Computed values

We ran PBEsol on Rb2HfCl4Br2 (I4/mmm) and found that its lowest optical phonon frequency at Γ (imaginary shown as negative) is -26.60 cm⁻¹, its one-third of the trace of the high-frequency dielectric tensor is 3.158, its mean long-wavelength refractive index is 1.777 and its birefringence (ne − no) is 0.047.

When Ga3AlN2Sb2 (Cmm2) is calculated with PBEsol, the E_f is -0.04 eV per atom.

When 1T-niobium ditelluride (+1.5% uniaxial deformation along [11-20]) is calculated with rVV10, the average DOS within approximately ±0.2 eV of the Fermi level is 0.728 states/eV per atom, the average electron speed at the Fermi level is 4.009 10⁵ m/s, the energy difference ΔE with respect to the unstrained lattice is 1.510 meV atom⁻¹ and the uniaxial stress (+ tensile, − compressive) is 1.166 GPa.

We ran r2SCAN+SOC on Sn9Si (I-4) and found that its average volume per atom is 33.5 Å^3/atom.

When Sc4Ga2N (I4/mmm) is calculated with PET-MAD-S 1.6 (machine-learned potential), the bulk modulus is 82 GPa.

When Hf2GeN (P63/mmc) is calculated with PBEsol, the average volume per atom is 14.9 Å^3/atom.

When Ta3Au2 (I4/mmm) is calculated with HSE06, the E_f is -0.18 eV per atom.

When Fe3Rh4Ge (P4/mmm) (external pressure of 8 GPa) is calculated with r²SCAN, the calculated energy gap is 0.00 eV.

We ran PBEsol on TiTa2Mo (F-43m) and found that its bulk modulus is 196 GPa.

We ran r²SCAN on RbKNa4H6 (C2/m) and found that its one-third of the trace of the high-frequency dielectric tensor is 2.741 and its mean long-wavelength refractive index is 1.656.

When Ba2MgSe2Cl2 (I4/mmm) (on the lattice of Ba2MgS2Cl2) is calculated with evGW0@r2SCAN, the calculated minimum vertical band gap is 3.938 eV.

As measured, CaTe (Fm-3m) has a volume of 31.93 Å³/atom (diffraction). When B1 calcium telluride is calculated with PBEsol, the average volume per atom is 31.3 Å^3/atom.

When Pb4Ge3Sn (Cm) is calculated with PBEsol, the average volume per atom is 29.9 Å^3/atom.

When NbRhAg2 (P4/mmm) is calculated with LDA, the E_f is 0.15 eV per atom.

We ran PBEsol on CaHfIrAl (F-43m) and found that its lowest optical phonon frequency at Γ (imaginary shown as negative) is 128.4 cm⁻¹, its one-third of the trace of the high-frequency dielectric tensor is 21.14, its energy at which optical absorption first reaches 10 per micrometre is 1.645 eV, its reflectance at 589 nm is 63.82 %, its n at 589 nm is 5.632 and its imaginary refractive index (589 nm) is 4.276.

When Cs2Sn2Cl5I (Amm2) is calculated with HSE06, the calculated energy gap is 1.94 eV.